## Y4Pd3Al16 in P4/mmm, No. 123
r2SCAN meta-GGA results
Y 4d partial density of states at the Fermi level per eV per Y atom: 0.32
Pd 4d partial density of states at the Fermi level per eV per Pd atom: 0.085
Al 3p partial density of states at the Fermi level per eV per Al atom: 0.13

## BeCN2 in I-42d, No. 122
r2SCAN meta-GGA results
minimum C–N interatomic distance: 1.22 angstrom
minimum Be–N interatomic distance: 1.72 angstrom

## V2O3(OH)2 in C2/m
r2SCAN+U+rVV10 results
computed E_gap: 0.81 eV
experiment: V2O3(OH)2 (C2/m): optical gap 1.2 eV (nanostructure, absorption onset from reflectance)

## MgCo6AsP3 in P-6m2, No. 187
r2SCAN meta-GGA results
remark: metallic, and in good metals electrons carry most of the heat
Pugh's ductility index (B/G): 2.15
speed of sound (longitudinal): 6.69 km/s
transverse sound velocity: 3.59 km/s
average acoustic velocity: 4.00 km/s
T_D: 526 K
amorphous limit of the lattice thermal conductivity: 1.5 W/(m·K)